DFT results

With r2SCAN+SOC, we obtain for AuBi in Fddd, no. 70 (remark: doubtful) a density of states within about 0.2 eV of the Fermi level of 0.453 states/eV per atom.
With HSE06+D3(BJ), we obtain for In₄Ga₄SeTe₇ in Pm, no. 6 a calculated widest gap near the Fermi level of 0.947 eV and a calculated gap between filled and empty levels of 0.947 eV.
Calculations on a lead atom occupying an antimony lattice site in TiPd₅Sb in P4/mmm, no. 123 (sublattice concentration 1/4) with DFT (r2SCAN) yield a lattice constant a of 3.950 Å, a lattice constant c of 7.552 Å, a mean distance from the doped site to its 8 nearest neighbours of 2.754 Å and a change in volume per atom of 0.674 %.
Calculations on a (112̄0) slab of MgYAlGe₂ in P3m1, no. 156 (6.4 Å thick layer) with HISS yield a calculated smallest direct gap of 0.428 eV.
Calculations on HfTiGe in P6̄2m, no. 189 with DFT (PBEsol) yield an elastic constant C33 of 202.2 GPa, an elastic constant C44 of 108.6 GPa, a Poisson's ratio (Hill average) of 0.250, a longitudinal speed of sound in a polycrystal of 5.255 km/s, a transverse speed of sound in a polycrystal of 3.034 km/s and an elastic Debye temperature of 387.9 K.
Calculations on V3MoB4 in Pm with SevenNet-0 (machine-learned potential) yield a bulk modulus of 279 GPa.
Calculations on LiNb₃O₈ in Cmcm, no. 63 with DFT (PBEsol) yield a calculated widest gap near the Fermi level of 2.677 eV and a calculated gap between filled and empty levels of 2.677 eV. Experimentally, LiNb3O8 (P21/c) has a band gap of 3.89 eV (powder, optical absorption edge).
Calculations on YTiPt in P6̄2m, no. 189 with mBEEF yield a density of states within about 0.4 eV of the Fermi level of 0.967 states/eV per atom.
With DFT (PBEsol), we obtain for a thin (001)-oriented layer of CmAs (roughly 12 Å in thickness, erbium in place of the outermost curium) a density of states within about 0.2 eV of the Fermi level of 2.272 states/eV per atom, a spin polarisation near the Fermi level of -79.85 % and a largest spin moment on one atom of 6.628 μB.
Calculations on a (100) slab of CoNi₄ in C2/m, no. 12 (10.6 Å thick layer) with r2SCAN-L yield a net magnetic moment of 0.90 μB/atom.
With DFT (r2SCAN), we obtain for a neutral cobalt vacancy defect (next to 4 Ge) in Ca₂Co₄Ge₃P in P4mm, no. 99 (40-atom host supercell) a density of states within about 0.4 eV of the Fermi level of 0.515 states/eV per atom, a spin polarisation near the Fermi level of 13.51 %, a net spin moment of the cell of 3.544 μB and a largest spin moment on one atom of 0.652 μB.
With DFT (PBEsol), we obtain for a (001) slab of wolframite-type FeMoO₄ in P2/c, no. 13 (7.3 Å thick layer) a work function of 5.87 eV.
With DFT (PBEsol), we obtain for a tin atom occupying an indium lattice site in SrInB₂O₆ in R3̄, no. 148 (sublattice concentration 1/4) a substitution energy of -2.14 eV.
Calculations on a neutral O vacancy (1-fold site) in CdVO3 in Pnma (40-atom cell, from the pure elements) with DFT (r2SCAN) yield a formation energy of 4.92 eV.
With hybrid DFT (HSE06), we obtain for the (010) surface of La3Ni2Si3 in Cmcm (10.9 Å film) a work function of 3.11 eV.
With M06-2X, we obtain for Hf2Zr2S3Se5 in P1 a calculated widest gap near the Fermi level of 3.480 eV and a calculated gap between filled and empty levels of 3.480 eV.